B2 ZrRu [#221] by SCAN → density of states within about 0.2 eV of the Fermi energy 0.238 states/eV per atom, ⟨v_F⟩ 7.697 10⁵ m/s
cubic perovskite PbZrO₃ by HSE03 → calculated bandgap energy 3.3 eV
Fe₅Si₃ [#193], under biaxial strain of -3.6% in the (0001) plane, other dimensions fixed by GGA-PBEsol → average nearest-neighbor distance 2.226 Å, shortest bond length from Si to its first coordination sphere 2.212 Å, longest Si–neighbour distance in the first coordination sphere 2.650 Å
YAl₂GaN₄ [#139] by GGA-PBEsol (remark: doubtful: it includes the strain energy of another functional's geometry) → heat of formation -0.9 eV atom⁻¹
Ge₂SbGaTe₅ [#156], +1.6% biaxial strain parallel to (0001) by rev-vdW-DF2 → lattice constant a 4.262 Å, c 16.45 Å, crystallographic density D_x 6.255 g/cm³, average nearest-neighbor distance 2.944 Å, shortest bond length from Ge to its first coordination sphere 2.951 Å, longest Ge–neighbour distance in the first coordination sphere 3.011 Å
B3 AlAs by GGA-PBEsol → volume per atom 23 Å³/atom; vs lab value: volume 22.67 Å³/atom (diffraction)
TlBiSe2 [R-3m], +2% biaxial strain in the (0001) plane by GGA-PBEsol → lattice constant a 4.322 Å, c 21.56 Å, crystallographic density D_x 8.158 g/cm³, average nearest-neighbor distance 3.023 Å, shortest bond length from Se to its first coordination sphere 2.968 Å, longest Se–neighbour distance in the first coordination sphere 3.190 Å; vs lab value: unstrained TlBiSe2 (rhombohedral, R-3m): a = 4.24, c = 22.33 Å (hexagonal axes)
HfMoN₂ [#164], +2.25% strain along the [11̄00] axis, no transverse cell relaxation by optB88-vdW (remark: doubtful) → ⟨v_F⟩ 3.266 10⁵ m/s
ScInO₃ [#161] by GGA-PBE → volume per atom 13 Å³/atom
Ti₇Ag₃Al₄ [#99] by EAM (force field) → G_VRH 24.82 GPa, E_VRH 67.69 GPa, elastic modulus C11 152.7 GPa, elastic modulus C12 49.06 GPa, elastic modulus C13 67.88 GPa, elastic modulus C33 88.16 GPa
YScTa2O8 [P2], +1.6% biaxial strain in the (001) plane, other dimensions held by GGA-PBEsol → average nearest-neighbor distance 1.977 Å, shortest bond length from Ta to its first coordination sphere 1.901 Å, longest Ta–neighbour distance in the first coordination sphere 2.183 Å
Pb3ZrTi2O9 [Pmm2] by GGA-PBEsol → volume per atom 13 Å³/atom